{"compound": "tetragonal CaCo2Si2", "space_group": "No. 139", "method": "PET-OMat-S (machine-learned potential)", "remark": "without LO-TO splitting", "top zone-centre optical mode [cm^-1]": 382}
{"compound": "tetragonal Li2HgTe2", "space_group": "No. 139", "method": "DFT-LDA", "computed Eg [eV]": 0.00}
{"compound": "trigonal AgAlS2 (silver aluminum sulfide)", "space_group": "No. 156", "observed": "volume = 18.14 Å³/atom (diffraction)", "method": "GGA-PBEsol", "V/N [Å³ per atom]": 17.9}
{"compound": "monoclinic K3NaS4O10", "space_group": "No. 6", "method": "AM05", "V/N [Å³ per atom]": 17.5}
{"compound": "rhombohedral GaAl4N5", "space_group": "No. 160", "system": "at 2 gigapascals", "method": "r²SCAN", "computed Eg [eV]": 3.47}
{"compound": "orthorhombic HfTiPt2W2", "space_group": "No. 44", "method": "r²SCAN", "remark": "without LO-TO splitting", "top zone-centre optical mode [cm^-1]": 256}
{"compound": "tetragonal ScPt2Cu", "space_group": "No. 139", "method": "HSE", "Debye temperature from elastic constants [K]": 309.1}
{"compound": "Ga4TeS3", "space_group": "P3m1", "system": "-2.25% biaxial strain in the (0001) plane", "method": "rVV10", "computed Eg [eV]": 0.00}
{"compound": "hexagonal HfTiZn4Al2", "space_group": "No. 187", "method": "HSE", "computed Eg [eV]": 0.00}
{"compound": "NaRa2O6Cl", "space_group": "Fm-3m", "method": "DFT-LDA", "remark": "doubtful", "mean high-frequency relative permittivity": 4.100, "isotropically averaged refractive index n(λ → ∞)": 2.025}
{"compound": "GaAl2N3", "space_group": "P-3m1", "system": "-1% uniaxial strain along [11-20]", "observed": "GaAl2N3 (alloy, P63mc): band gap = 4.87 eV (film, optical transmittance and reflectance)", "method": "HSE", "computed direct gap Eg,dir [eV]": 5.575}
{"compound": "Cs2PbI4", "space_group": "C2/m", "method": "r²SCAN", "formation energy from the elements [eV per atom]": -1.50}
{"compound": "Sr6ZrO8", "space_group": "Fm-3m", "method": "rigid-ion Morse (force field)", "V/N [Å³ per atom]": 17.7}
{"compound": "tetragonal Zn3SeTe2", "space_group": "No. 119", "method": "GGA-PBEsol", "remark": "doubtful", "ε(0)": 11.5}
{"compound": "tetragonal Ta2HfW5", "space_group": "No. 115", "method": "SevenNet-l3i5 (machine-learned potential)", "remark": "without LO-TO splitting", "top zone-centre optical mode [cm^-1]": 187}
{"compound": "CaInO2Cl", "space_group": "C2/m", "method": "PBEsol+D3(BJ)", "remark": "doubtful: it includes the strain energy of another functional's geometry", "formation energy from the elements [eV per atom]": -2.22}
{"compound": "Fe3RuPt4", "space_group": "I4/mmm", "method": "MACE-MPA-0 (machine-learned potential)", "remark": "not the ground state; doubtful: the cell and its end members may not have kept one structure", "ΔH_mix relative to FePt (P4/mmm) and RuPt (P4/mmm) [meV/atom]": 14.32}
{"compound": "tetragonal YLuH4", "space_group": "No. 123", "system": "1/1 SL", "method": "rMS-RPBEl", "V/N [Å³ per atom]": 11.1}
{"compound": "rhombohedral Ba3PtAu2As3", "space_group": "No. 155", "method": "HSE12", "computed Eg [eV]": 0.00}
{"compound": "orthorhombic HfSnGe2O8", "space_group": "No. 44", "method": "r²SCAN", "cell length a [Å]": 6.504, "b-axis length [Å]": 6.560, "c [Å]": 6.110, "ρ [g cm⁻³]": 7.268, "mean nearest-neighbour distance [Å]": 1.908}
{"compound": "TaPt", "space_group": "P4/nmm", "method": "PET-OMat-S (machine-learned potential)", "remark": "without LO-TO splitting", "top zone-centre optical mode [cm^-1]": 186}
{"compound": "orthorhombic Rb2Cu2HfS4", "space_group": "No. 21", "method": "r2SCAN-L", "V/N [Å³ per atom]": 24.1}
{"compound": "scheelite-type calcium molybdate", "space_group": "No. 88", "system": "(001) biaxial strain, ε∥ = +2%, ε⊥ = 0", "observed": "unstrained CaMoO4 (powellite, tetragonal, I41/a): refractive index = 1.974 (at 589 nm)", "method": "HSE06+BSE", "lowest direct exciton binding energy [eV]": 1.467, "lowest optically allowed excitonic transition energy [eV]": 3.785, "index of refraction at 589 nm (excitons included)": 2.084}
{"compound": "cubic MgScRh4", "space_group": "No. 216", "method": "HSE", "remark": "doubtful: it includes the strain energy of another functional's geometry", "formation energy from the elements [eV per atom]": -0.60}